DFT results

* Ga4Al3As7 (space group Cm), neutral Ga vacancy (site 3 of 4), 42-atom cell: GGA-PBEsol average outward breathing displacement of the defect's nearest neighbours -0.261 Å, maximum host-atom displacement 0.305 Å
* Al₂AsSb (space group R3m), Sn atom occupying an Al lattice site (next to 3 As and 1 Sb), 1 out of 16: mBJ computed largest gap near EF 0.409 eV, computed electronic gap between occupied and empty levels 0.000 eV
* R-niobium pentoxide (100), slab thickness = 19.5 Å: GGA-PBE electron affinity (EA) 4.52 eV; vs expt.: Nb2O5 (phase not stated): electron affinity = 4.33 eV
* Sc5InO9 (space group Cm): SevenNet-0 (machine-learned potential) bulk modulus B0 132 GPa
* HfZrP₂Cl₂ (space group Pm): PET-OMat-S+D3(BJ) (machine-learned potential) volume per atom 22.6 Å^3/atom
* titanium dioxide(B), (001)-oriented surface, slab thickness = 19.0 Å: GGA-PBE electron affinity (EA) 4.40 eV; vs expt.: TiO2 (rutile, P42/mnm): electron affinity = 4 eV (single crystal, vacuum-reduced n-type, derived using Au work function 4.9 eV, Au Schottky barrier height)
* BST50 (BaSrTi₂O₆) (space group P4mm), neutral Li interstitial, relative to the pure elements, supercell of 30 atoms: PET-OMat-S (machine-learned potential) formation energy E_f 0.54 eV
* Al₅InP₃As₃ (space group Pm): GGA-PBEsol conduction-band effective mass 0.32 m_e
* rhombohedral bismuth triiodide, isolated sheet, 3 monolayers: PBEsol+D3(BJ) computed min. direct gap 2.369 eV; vs expt.: bulk BiI3 (R-3): smallest direct gap = 1.96 eV (single crystal, spectroscopic ellipsometry)
* Ga5AlP6 (space group Cm): revTPSS (remark: doubtful: it includes the strain energy of another functional's geometry) formation energy from the elements -0.40 eV/atom
* CaPbMo₂O₈ (space group I4̄), neutral H interstitial, periodic cell with 24 atoms: r2SCAN+rVV10 computed largest gap near EF 1.809 eV, computed electronic gap between occupied and empty levels 0.860 eV
* rocksalt magnesium selenide: LDA formation energy from the elements -1.30 eV/atom; vs expt.: formation enthalpy = -272 kJ/mol (NaCl type (B1), 298 K)
* LiCl (space group P63mc), (11-20) surface, 5.9 Å film: PBE+D3(BJ) (remark: doubtful: it includes the strain energy of another functional's geometry) surface energy σ 0.34 J m⁻²
* AsSbSTe₂ (space group R3m), isolated sheet, 1 monolayer: PBE0@PBE electron affinity (EA) 3.59 eV
* B2 RhAl (space group Pm-3m), (110) surface, 17.0 Å film: optB86b-vdW density of states N(E) averaged over approximately EF ± 0.2 eV 0.304 states/eV per atom
* TiCuAl₄ (space group Cmmm): GGA-PBEsol density of states N(E) averaged over approximately EF ± 0.4 eV 0.467 states/eV per atom
* Zn2SeTe (space group P3m1): LDA volume per atom 24.6 Å^3/atom
* AuLiGa (space group F-43m), (110) surface, 10.6 Å film: GGA-PBEsol average nearest-neighbor distance ⟨dNN⟩ 2.548 Å, film thickness t from the outermost nuclear positions 9.074 Å, shortest interatomic contact 2.493 Å
* NaHg (001) (space group Cmcm), slab thickness = 5.4 Å: SevenNet-0 (machine-learned potential) (remark: doubtful) surface energy σ 0.20 J m⁻²
* Sn₃S₂Se₄, isolated sheet: GGA-PBEsol (remark: doubtful) electron affinity (EA) 5.32 eV
* Nb₂CIn MAX phase, W atom occupying a Nb lattice site, 1 out of 16: r2SCAN+SOC density of states N(E) averaged over approximately EF ± 0.4 eV 0.430 states/eV per atom
* Ti₂CrN₃ (101̄0) (space group P3̄m1), slab thickness = 5.1 Å: GGA-PBEsol average nearest-neighbor distance ⟨dNN⟩ 1.892 Å, film thickness t from the outermost nuclear positions 4.129 Å, shortest interatomic contact 1.777 Å
* TiMoW2Fe8 (space group P3m1): GGA-PBE (remark: doubtful: it includes the strain energy of another functional's geometry) formation energy from the elements -0.01 eV/atom
* silicon (Si), (110)-oriented surface, H-passivated thin film, t = 5.8 Å: LDA electron affinity (EA) 3.37 eV